## BaAl2SnO6 (P4/mmm)
PBE results
ρ_calc: 6.050 g/cm³
mean nearest-neighbour (NN) spacing: 2.037 Å
cell length a: 3.855 Å
lattice constant c: 7.498 Å
mean bond length between the Sn site and its 12 nearest neighbours: 2.597 Å

## ordered W0.5Mo0.5Se2 (P-6m2), +2.4% biaxial strain in the (0001) plane, other dimensions held
PBE+D3(BJ) results
remark: doubtful
orientationally averaged electronic relative permittivity εr,∞: 13.79
zero-frequency electronic refractive index (directional average): 3.714

## TaNiSi (F-43m)
LDA results
volume: 14.5 Å³ per atom

## TlGaSSe, sheet
PBE+D4 results
in-plane ⟨Y2D⟩: 53.68 N/m

## Sc3GaN4 (R-3m), -2.4% biaxial strain in the (0001) plane
PBE results
E_strained − E_unstrained: 19.75 meV/atom
average in-plane stress (tensile positive): -12.33 GPa

## Fe3Au (Pm-3m)
PBE results
remark: without LO-TO splitting
highest phonon wavenumber at q = 0 (without LO–TO splitting): 269 1/cm

## Sr2TiRuO6 (I4/m)
PBEsol results
volume: 11.8 Å³ per atom

## CSiO4 (F-43m)
PBE0 results
computed minimum direct energy gap: 8.327 eV

## germanium monosulfide (GeS), nanosheet, on the lattice of GeSe
PBE results
computed minimum direct energy gap: 1.815 eV

## Tl2V3BiO8 (C2/m)
r2SCAN results
total magnetic moment per atom: 0.00 μB/atom

## HfWN (Cmmm)
PW91 results
N(E) within ~0.2 eV of EF: 0.656 states/eV per atom

## Hf2W2C3 (R-3m), +1.5% uniaxial strain along [0001], other dimensions held
r2SCAN results
N(E) within ~0.2 eV of EF: 0.497 states/eV per atom

## gamma-titanium aluminide, +2% uniaxial strain along [100]
PBEsol results
softest optical mode frequency at q = 0 (negative if unstable): 271.4 1/cm

## zincite (zinc(II) oxide)
PET-OMat-S+D3(BJ) (machine-learned potential) results
volume: 12.1 Å³ per atom
lab value: volume = 11.90 Å³/atom (293 K, diffraction)

## La4FeCuO8 (Cmmm), -1.6% biaxial strain in the (010) plane
PBEsol results
maximum distance from Fe to its first-shell neighbors: 1.866 Å
strain along the (010) plane normal: 1.204 %

## TaMoSe3Te (P3m1), -1.5% uniaxial strain along [1-100]
rev-vdW-DF2 results
volume: 22.3 Å³ per atom